Simulation summary

According to HSE06@PBE, a two-dimensional structure of BrGeI [P3m1] (3 layers thick) (remark: doubtful) has an electron affinity of 3.33 eV. Experiment gives bulk RbF (NaCl structure, Fm-3m) a band gap of 10.3 eV. At the HSE06@PBE level, the (001) surface of rock-salt RbF [Fm-3m] (8.4 Å film) shows a calculated band gap of 6.79 eV. According to LDA, neutral antisite Se on the Te sublattice in a sheet of Ga₂SeTe (36-atom supercell) (remark: doubtful) has an IP of 5.62 eV. According to GGA-PBE, a (010) slab of MoNbW₂ [Imm2] (4.5 Å thick film) has a work function of 4.48 eV. According to r²SCAN, a (110) slab of Ba₂H₆Pt [Cmce] (10.9 Å thick film) has an electron affinity of 1.44 eV. At the WC level, In substituting for Ti in cubic SrTiO3 [Pm-3m] (1 in 8) (remark: doubtful) shows a net μ_spin per cell of 0.232 Bohr magnetons and a maximum atom-resolved spin moment of 0.020 Bohr magnetons. According to PET-OMAD-S (machine-learned potential), Au₂CdHfSn₂ [R3m] has a frequency of the lowest Γ-point optical mode (negative values denote imaginary frequencies) of 37.35 1/cm. According to GGA-PBEsol, Ga at a substitutional site (site 1 of 2) in R8 Ge [R3̄] (1-in-32 replacement) has an average DOS within approximately ±0.4 eV of the Fermi level of 0.157 states/eV per atom. According to RPBE, a (010) slab of N₂ScY [C2/m] (5.0 Å thick film) has an electron affinity of 2.19 eV. According to GGA-PBEsol, a substitutional P impurity at the S site in a sheet of GeS (1-in-16 replacement) has a lattice constant a of 3.719 Å, a b of 3.960 Å, a vertical distance between the top and bottom atoms of 2.620 Å, a mean dopant–neighbour distance over the 3 closest atoms of 2.500 Å and a relative variation of the area per atom of -1.442 %. According to GGA-PBEsol, CdMo₂O₈Zn [P2] has a heat of formation of -1.83 eV per atom. At the r²SCAN level, L12 Fe3Ni [Pm-3m] shows an average DOS within approximately ±0.4 eV of the Fermi level of 0.847 states/eV per atom, a spin polarization around the Fermi energy of -69.03 % and a maximum atom-resolved spin moment of 2.771 Bohr magnetons. According to r²SCAN, the (100) surface of NbTi [Cmmm] (9.7 Å film) has a work function of 3.49 eV. At the LDA level, Sn substituting for Ge in GeSi7 [P3m1] (1 in 4) (remark: doubtful: it includes the strain energy of another functional's geometry) shows a substitution energy E_sub of 0.60 eV. In the lab, bulk O2Sn (rutile, P42/mnm) shows a band gap of 3.8 eV (powder, UV-vis-NIR diffuse reflectance). According to HSE06+D3(BJ), a (0001) slab of O₂Sn [P3₁21] (8.3 Å thick film) has a calculated band gap of 3.41 eV. According to r2SCAN+D4, a (0001) slab of alpha-Al₂O₃ [R3̄c] (4.3 Å thick film) has an IP of 5.83 eV.